Calculations on Tl2ZrSeS2 in No. 11 with r2SCAN+rVV10 shifted to the HSE06 gap yield a principal index of refraction at λ = 589 nm with vibration direction 17° from c of 3.32, a n (λ = 589 nm, E at 24° to a) of 3.58 and a refractive index nb at 589 nm of 3.61.

With r2SCAN+rVV10 shifted to the HSE06 gap, we obtain for C10H10CoI in Cmcm an index of refraction for a-polarized light (589 nm) of 2.16, a refractive index nb at 589 nm of 1.83 and a n (E ∥ c, λ = 589 nm) of 1.82.

With r2SCAN+rVV10 shifted to the HSE06 gap, we obtain for C4H6N4O8 in No. 2 a n (λ = 589 nm, E at 44° to a) of 1.68, a principal refractive index at 589 nm approximately along b* of 1.71 and a principal index of refraction at λ = 589 nm with vibration direction 32° from c of 1.75.

With r2SCAN shifted to the HSE06 gap+SOC, we obtain for Cs2Au2Hg in No. 15 a n (λ = 589 nm, E at 31° to a) of 2.45, a refractive index nb at 589 nm of 2.19 and a principal index of refraction at λ = 589 nm with vibration direction 12° from c of 2.99.

Calculations on Li6RuN4 in No. 137 with r2SCAN shifted to the HSE06 gap yield a no(589 nm) of 4.11 and a n (E ∥ c, λ = 589 nm) of 3.40.

Calculations on D-type erbium sesquisulfide with r2SCAN shifted to the HSE06 gap yield a n (E ∥ c, λ = 589 nm) of 2.56, a refractive index nb at 589 nm of 2.58 and a refractive index at 589 nm normal to the bc plane of 2.60.

Calculations on palmierite-type Ba3Nb2O8 in R-3m with r2SCAN shifted to the HSE06 gap yield a no(589 nm) of 1.94 and a n (E ∥ c, λ = 589 nm) of 1.97.

Calculations on MnSeO4 (manganese selenate) in No. 63 with r2SCAN+U shifted to the HSE06 gap yield an index of refraction for a-polarized light (589 nm) of 1.83, a refractive index nb at 589 nm of 1.84 and a n (E ∥ c, λ = 589 nm) of 1.84.

With r2SCAN shifted to the HSE06 gap, we obtain for Ta2Ru3Sn2 in No. 160 a no(589 nm) of 6.19 and a n (E ∥ c, λ = 589 nm) of 6.71.

With r2SCAN+rVV10 shifted to the HSE06 gap, we obtain for Tl2AuCl4 in P4/mmm a no(589 nm) of 1.25 and a n (E ∥ c, λ = 589 nm) of 1.93.

With r2SCAN+rVV10 shifted to the HSE06 gap, we obtain for Sc(NH3)2Cl3 in P-1 a principal index of refraction at λ = 589 nm with vibration direction 9° from c of 1.72, a n (λ = 589 nm, E at 11° to a) of 1.73 and a principal refractive index at 589 nm (38° from b) of 1.74.

With r2SCAN+rVV10 shifted to the HSE06 gap, we obtain for Ba2Ag2TeSe2 in No. 12 a n (λ = 589 nm, E at 42° to a) of 2.81, a refractive index nb at 589 nm of 2.87 and a principal index of refraction at λ = 589 nm with vibration direction 23° from c of 3.13.

With r2SCAN+rVV10 shifted to the HSE06 gap, we obtain for K3AuSe13 in No. 13 a refractive index nb at 589 nm of 2.87, a principal index of refraction at λ = 589 nm with vibration direction 23° from c of 3.49 and a n (λ = 589 nm, E at 27° to a) of 3.72.

Calculations on LiI (lithium iodide) in No. 194 with r2SCAN shifted to the HSE06 gap+SOC yield a no(589 nm) of 2.09 and a n (E ∥ c, λ = 589 nm) of 2.10. In the lab, LiI (Fm-3m) shows a refractive index of 1.96 (298 K, Eu-activated) and a refractive index of 1.955 (at 589.3 nm).

With r2SCAN+rVV10 shifted to the HSE06 gap, we obtain for Ra2PI in No. 166 a no(589 nm) of 2.66 and a n (E ∥ c, λ = 589 nm) of 2.59.

Calculations on Er5O4(SeO3)2Cl3 in C2/m with r2SCAN shifted to the HSE06 gap yield a principal index of refraction at λ = 589 nm with vibration direction 27° from c of 1.87, a refractive index nb at 589 nm of 1.93 and a n (λ = 589 nm, E at 28° to a) of 1.98.